formula & space group & case & theory & remark & highest Γ-point phonon frequency [cm-1] & expt. \\
\hline
ordered PbS$_{0.5}$Se$_{0.5}$ & I4$_1$/amd & P = 1 GPa & HSE & without LO-TO splitting & 180 & - \\
Ag4SiGeSe6 & Cm & - & r²SCAN & without LO-TO splitting & 442 & - \\
ScInS2 & R-3m & - & HSE & without LO-TO splitting & 320 & - \\
TiNiCuAl & F-43m & at 4 GPa & r²SCAN & without LO-TO splitting & 329 & - \\
ordered Si$_{0.5}$Ge$_{0.5}$ & Imm2 & -2.4% isotropic strain within the (001) plane & Tersoff (force field) & without LO-TO splitting & 527 & Si0.5Ge0.5 (diamond-type random alloy, Fd-3m): highest zone-centre phonon 490 cm⁻¹ (film, 300 K, Raman scattering) \\
stannite Cu$_2$HgSnS$_4$ & - & +2% strain applied along the [110] axis & PET-OMat-S (machine-learned potential) & without LO-TO splitting & 318 & - \\
YNi$_4$Cu & F-43m & - & HISS & without LO-TO splitting & 344 & - \\
Li2SrTiO4 & I-42m & on the lattice of Li2BaTiO4 & r²SCAN & without LO-TO splitting & 703 & - \\
Ti$_2$RuCu & P4/mmm & - & SevenNet-0 (machine-learned potential) & without LO-TO splitting & 221 & - \\
ScAsSSe$_3$ & P1 & - & r²SCAN & without LO-TO splitting & 427 & - \\
wurtzite CdTe & P63mc & - & bond-order (force field) & without LO-TO splitting & 185 & CdTe (F-43m): highest zone-centre phonon 141 cm⁻¹ (Raman scattering) \\
SrMgSe$_4$ & I222 & - & GGA-PBEsol & without LO-TO splitting & 244 & - \\
Pb2NiF6 & P-3 & - & r2SCAN+rVV10 & without LO-TO splitting & 436 & - \\
ordered In$_{0.2}$Ga$_{0.8}$P$_{0.4}$As$_{0.6}$ & I-4m2 & - & r²SCAN & without LO-TO splitting & 354 & - \\
TaRuNiCu & Pmmm & -0.8% isotropic strain within the (001) plane & HISS & without LO-TO splitting & 272 & - \\
InSb3P2As2 & Cm & on the lattice of InGa3P2As2 & PET-OMAD-S (machine-learned potential) & without LO-TO splitting & 261 & - \\
BaS$_3$ & Cmcm & - & r²SCAN & without LO-TO splitting & 488 & - \\
CdAt$_2$ & R-3m & P = 2 GPa & HSE06+D3 & without LO-TO splitting & 128 & - \\
WTi$_3$N$_4$ & P3m1 & - & HSE & without LO-TO splitting & 741 & - \\
NbCoCu$_4$ & F-43m & - & r²SCAN & without LO-TO splitting & 410 & - \\
Cu$_6$SnWSe$_4$S$_4$ & Imm2 & +0.8% isotropic strain within the (010) plane & r²SCAN & without LO-TO splitting & 427 & - \\
BaAu2P4 & Fddd & -1% biaxial strain in the (010) plane & HISS & without LO-TO splitting & 494 & - \\
BaMgCu & P4/nmm & lattice fixed to that of BaMgAu & HISS & doubtful: it relaxed to a cell whose proportions differ from the given one's by over 8%; without LO-TO splitting & 208 & - \\
Ba$_2$SrAs$_2$ & P-3m1 & +1.5% isotropic strain within the (0001) plane & HSE & without LO-TO splitting & 135 & - \\
double perovskite LiLa$_2$NbO$_6$ & - & - & GGA-PBEsol & without LO-TO splitting & 706 & - \\
Hf$_2$Ge & I4/mcm & - & PET-OMat-S (machine-learned potential) & without LO-TO splitting & 244 & - \\
Ba2In & I4/mcm & - & r²SCAN & without LO-TO splitting & 91 & - \\
MgCO$_3$ & P321 & +1% strain applied along the [0001] axis & r²SCAN & without LO-TO splitting & 1466 & unstrained MgCO3 (R-3c): highest zone-centre phonon 1446 cm⁻¹ (single crystal, Raman) \\
Fe$_2$Co & P-3m1 & ε$_{biax}$ = +3% in the (0001) plane, all other strains zero & PET-OMat-S (machine-learned potential) & without LO-TO splitting & 258 & - \\
Rh$_4$CuAl$_5$ & P4/mmm & - & GGA-PBEsol & without LO-TO splitting & 406 & - \\
Nb$_{11}$Os & Immm & P = 6 GPa & GGA-PBEsol & without LO-TO splitting & 253 & - \\
HfNbN2 & P-3m1 & - & SevenNet-0 (machine-learned potential) & without LO-TO splitting & 590 & - \\